At the r2SCAN meta-GGA level, orthorhombic Cu-Au-In compound Cu₂AuIn (space group Pmmn) shows a V/N of 15 Å³ per atom.

At the r²SCAN+rVV10 level, monoclinic C₁₃H₁₂O₄ (space group P2₁) shows a V/N of 9 Å³ per atom.

Experiment gives CaMgSn (Pnma) a volume of 26.68 Å³/atom (diffraction). At the r2SCAN meta-GGA level, tetragonal Ca-Mg-Sn compound CaMgSn (space group P4/nmm) shows a V/N of 27 Å³ per atom.

According to r²SCAN+U, trigonal thallium cerium magnesium bromide (TlCeMgBr₆) (space group P3̄1c) has a V/N of 36 Å³ per atom.